When boron monosulfide (P63/mmc) is calculated with HSE06, the computed energy band gap is 0.00 eV. Measurements on BS (rhombohedral layered r-BS, R-3m) find a band gap of 3.1 eV (powder, 300 K, UV-visible absorption spectroscopy).
When HfZrW4 (F-43m) is calculated with HSE06, the computed energy band gap is 0.00 eV.
When C3Ge3Si4 (R3m) (uniaxial strain ε = +1.5% along [11-20]) is calculated with rMS-RPBEl, the computed energy band gap is 0.00 eV.
When MgPb4S3Se2 (I4/mmm) is calculated with HISS+SOC, the computed energy band gap is 0.97 eV.
When NSnZr3 (Cmcm) is calculated with HISS, the computed energy band gap is 0.00 eV.
We ran r²SCAN on Ge3Sc (Cmcm) and found that its computed energy band gap is 0.00 eV.
When SrCaV2O7 (C2) (on the lattice of CaCdV2O7) is calculated with HSE06, the computed energy band gap is 5.05 eV.
When S2Se2SnTi (C2/m) is calculated with LDA, the computed energy band gap is 0.00 eV.